DFT (r2SCAN) run on La5CuTi2O7S5 (Pmm2, No. 25) finished: mean atomic volume = 18 Å³/atom [measured: La5CuTi2O7S5 (Pnma): volume = 17.51 Å³/atom (diffraction)]
DFT (r2SCAN) run on Si2BAs (I-42d) finished: mean atomic volume = 16 Å³/atom